DFT results

Task: estimate the AM05 result for TiMo2SiN2 (#99) (remark: doubtful: it includes the strain energy of another functional's geometry).
Answer: ΔHf -0.3 eV/atom

Q: What does GGA-PBE give for intermetallic Rb4Ni7Sn2 (#166)?
A: The lattice constant a is 6.317 Å and the c is 27.83 Å.

Q: What does EAM (force field) give for intermetallic CuNiPt6 (#139)?
A: The V/N is 14 Å3/atom.

Q: What does vdW-DF2 give for an atomically thin sheet of ScGeBiTe4 (+3% biaxial strain in its plane) (remark: doubtful)?
A: The VBM depth below vacuum is 6.2 eV.

Q: What does rev-vdW-DF2 give for BiTe2Cl4 (#2)?
A: The computed minimum direct band gap is 1.122 eV.

Task: estimate the PET-OMAD-S (machine-learned potential) result for tin carbide (Sn3C4) (#12).
Answer: ΔHf 0.9 eV/atom

Q: What does GGA-PBEsol give for pyrochlore In2Si2O7 (+1% biaxial strain in the (001) plane)?
A: The V/N is 10 Å3/atom.
When unstrained In2Si2O7 (C2/m) is measured, the volume is 11.89 Å³/atom (300 K, diffraction).

Task: estimate the GGA-PBEsol result for Hf2N2Se (P63/mmc).
Answer: computed Eg 0.5 eV

Q: What does HSE give for ordered TiS0.5Se1.5 (#25) (remark: doubtful: it includes the strain energy of another functional's geometry)?
A: The ΔHf is -1.2 eV/atom.

Q: What does PBEsol+DMFT give for intermetallic Cr3Au5 (#65) (remark: not the ground state)?
A: The largest lasting magnetic moment of any d shell in the paramagnetic regime is 4.428 μB and the maximum equal-time d-shell moment is 4.498 μB.

Q: What does HSE give for ruthenium iron phosphide (RuFeP4) (#10) (-1% biaxial strain in the (001) plane)?
A: The reciprocal of the direction-averaged inverse hole effective mass is 0.292 m₀, the strain energy per atom is 4.563 meV per atom and the average of the two in-plane principal stresses (tension taken as positive) is -5.358 GPa.

Q: What does HSE give for Ti2MnPt2CoAl2 (#21) (P-4m2 order)?
A: The near-Fermi-level density of states (DOS, window half-width ≈ 0.4 eV) is 0.089 states/eV per atom, the spin polarization near EF is 65.21 % and the largest local spin magnetic moment μ_spin is 1.834 μB.